Computed values

| Compound | Space group | System | Theory | Result | lab value |
|---|---|---|---|---|---|
| CdGeBr₄ | C2/m, No. 12 | - | evGW0@PBEsol | calculated direct band gap 4.083 eV | - |
| C₅H₁₃Cl₃N₂Cd | P2₁, No. 4 | - | DD-r²SCANH | calculated direct band gap 7.936 eV | - |
| Cd3Zn4SSe6 | Cm | -0.75% uniaxial strain along [010] | HSE06 hybrid DFT | calculated direct band gap 1.887 eV; energy relative to the unstrained structure 0.335 meV atom⁻¹; σ_uniaxial (tensile > 0) -0.481 GPa | - |
| NaYSSe | R3m | +4.5% shear strain between [0001] and [1-100] | optB88-vdW | calculated direct band gap 2.817 eV | - |
| Li2CaMgCl6 | R3 | - | HSE06 hybrid DFT | calculated direct band gap 7.059 eV; mh* (harmonic average over directions) 1.237 m₀ | - |
| LaSH | P-6m2, No. 187 | at 3 GPa | evGW0@r²SCAN | calculated direct band gap 4.299 eV | - |
| barium copper oxide BaCu₂O₂ | I4₁/amd, No. 141 | - | DFT (PBEsol) | calculated direct band gap 1.262 eV | - |
| Ti₂Au₂AlGa intermetallic | P-4m2, No. 115 | - | HSE06 hybrid DFT | calculated direct band gap 1.055 eV; G_Hill 58.73 GPa; Hill-averaged Young's modulus 153.7 GPa; C11 225.6 GPa; C12 67.53 GPa; C13 108.7 GPa | - |
| Hf₂Te₃SeCl₄ | Cm, No. 8 | - | HSEsol | calculated direct band gap 1.253 eV | - |
| Pb2SeTe | - | sheet | HSE06 hybrid DFT | calculated direct band gap 1.409 eV | - |
| InAlHgS₂Te₂ | C2, No. 5 | - | GW (G0W0 from PBE) | calculated direct band gap 1.542 eV | - |
| TiGe₂O₆ | P-31m, No. 162 | on the lattice of ZrGe2O6 | TASK | calculated direct band gap 2.881 eV | - |
| germane | P2₁2₁2₁, No. 19 | - | evGW@r²SCAN | calculated direct band gap 10.15 eV; median energy of optical excitations 12.80 eV | - |
| Zn₃S₂Se | R3m, No. 160 | - | r2SCAN meta-GGA | calculated direct band gap 2.167 eV | - |
| LiTiIrSn intermetallic | F-43m, No. 216 | - | DD-r²SCANH | calculated direct band gap 2.016 eV | - |
| SnTeS4 | P2/m | +3% shear strain between [100] and [010] | GW (G0W0 from r²SCAN) | calculated direct band gap 1.808 eV | - |
| vanadium cobalt germanide VCoGe | F-43m, No. 216 | - | HSE06 hybrid DFT | calculated direct band gap 2.203 eV | - |
| RbBrCl2 | R-3m | - | RS-DDH | calculated direct band gap 5.311 eV | - |
| calcium hydride | Fm-3m, No. 225 | +0.5% biaxial strain in the (001) plane | r²SCAN0 | calculated direct band gap 5.246 eV; energy relative to the unstrained structure 0.124 meV atom⁻¹; average of the two in-plane principal stresses (tension taken as positive) 0.566 GPa | - |
| Cd₄MgS₄Te | R3m, No. 160 | +2.4% uniaxial strain along [0001], other dimensions held | HISS | calculated direct band gap 1.042 eV; energy relative to the unstrained structure 4.388 meV atom⁻¹; σ_uniaxial (tensile > 0) 2.216 GPa | - |
| cadmium mercury magnesium selenide CdHg₃MgSe₅ | Imm2, No. 44 | - | HSE06 hybrid DFT | calculated direct band gap 0.773 eV; median energy of optical excitations 4.572 eV | - |
| K2NiF4-type calcium orthogermanate | - | +1.5% biaxial strain in the (001) plane, other dimensions held | B1WC | calculated direct band gap 5.070 eV | - |
| yttrium bismuth oxide YBiO₃ | P-3m1, No. 164 | - | DD-r²SCANH | calculated direct band gap 3.816 eV | YBiO3 (defective fluorite-type cubic, Fm-3m): smallest direct gap 3.6 eV (film, spectroscopic ellipsometry and optical transmission) |
| B₇P₂AsSb₄ | R3m, No. 160 | - | HSE06 hybrid DFT | calculated direct band gap 1.451 eV | - |